First-principles data

PET-OMat-S+D3(BJ) (machine-learned potential) gives C₆H₁₀Cl₄N₄Pt (P1̄) (at a pressure of 1.5 GPa) a volume of 11.3 Å³/atom. In the lab, C6H10Cl4N4Pt (P-1) at ambient pressure shows a volume of 12.77 Å³/atom (293 K, diffraction). PET-OMat-S (machine-learned potential) gives Sn₄Zn₄Se₇Te (P3m1) (remark: without LO-TO splitting) a top optical phonon of 209 cm-1. hybrid DFT (HSE06) gives Ca₄Mg₄Si₃Ge (I4mm) (+1% biaxial strain parallel to (001)) a lattice constant a of 6.265 Å, a lattice constant c of 14.53 Å, a density of 2.413 g/cm³, a mean distance to the nearest neighbour of 2.876 Å, a shortest distance from Mg to its first shell of neighbours of 2.768 Å and a longest distance from Mg to its first shell of neighbours of 3.351 Å. DFT-PBEsol predicts that CdPb₄S₄Se (R3m) (at the lattice parameters of MgPb₄S₄Se) (remark: doubtful) has a mean electron mass of 0.22 m_e. optB88-vdW gives PbGeP₂ (I4̄2d) a volume of 25.1 Å³/atom. SevenNet-0 (machine-learned potential) gives Zn₄HgO₅ (I4/m) a volume of 11.3 Å³/atom. HSE06+D3(BJ) predicts that HfZrTi2Te8 (P2/m) (-1.5% uniaxial strain along [100]) has a theoretical band gap of 0.00 eV. PET-MAD-S 1.6+D3(BJ) (machine-learned potential) gives CdBi2S4 (R-3m) a lowest optical phonon at the zone centre (negative if imaginary) of 33.19 cm⁻¹. DFT-PBEsol predicts that Fe₆IrSi (R3̄m) has a lowest optical phonon at the zone centre (negative if imaginary) of 128.6 cm⁻¹. DFT (r2SCAN) gives TiRuNiSi₃ (R3m) an energy of formation of -0.49 eV/atom. DFT (LDA) predicts that C₇H₁₁NO₄ (P2₁) (at a pressure of 2 GPa) has a hole mass (harmonic mean over directions) of 2.604 m_e. MS0 predicts that dibromogermane (GeH₂Br₂) (C2/m) (at the lattice parameters of GeH₂Cl₂) (remark: doubtful) has a hole mass (harmonic mean over directions) of 1.569 m_e.